DFT results

formula	symmetry	system	experiment	method	volume [Å3/atom]
rocksalt titanium(III) nitride	-	-	volume = 9.51 Å³/atom (diffraction)	PBE	9.7
NbTa2VC4	P4/mmm	-	-	PBE	10.8
SrAl2Si2	P-3m1	-	-	PBEsol	22.1
CaAl2Ge2	P-3m1	-	volume = 21.68 Å³/atom (293 K, diffraction)	MACE-MPA-0 (machine-learned potential)	21.8
LaCo2B2	I4/mmm	+1% uniaxial strain along [001]	-	CHGNet 0.3.0 (machine-learned potential)	13.0
LiCu2Ge	Fm-3m	-	volume = 12.78 Å³/atom (diffraction)	PET-OMAD-S (machine-learned potential)	12.2
SbGaP2	R3m	-	-	PW91	27.3
CdCl2-type cadmium dibromide	-	+1.5% uniaxial strain along [11-20]	-	PET-OMat-S+D3(BJ) (machine-learned potential)	29.4
ordered Al0.25In0.75P	P-43m	-	-	PET-OMAD-S (machine-learned potential)	24.0
ordered Ti0.25Zr0.75N	I4/mmm	-	-	PBEsol	11.3
rutile-type silicon(IV) oxide	-	-	volume = 7.77 Å³/atom (diffraction)	PBEsol	7.9
ordered ScAl0.5In2.5	I4/mmm	-	-	PBE	22.1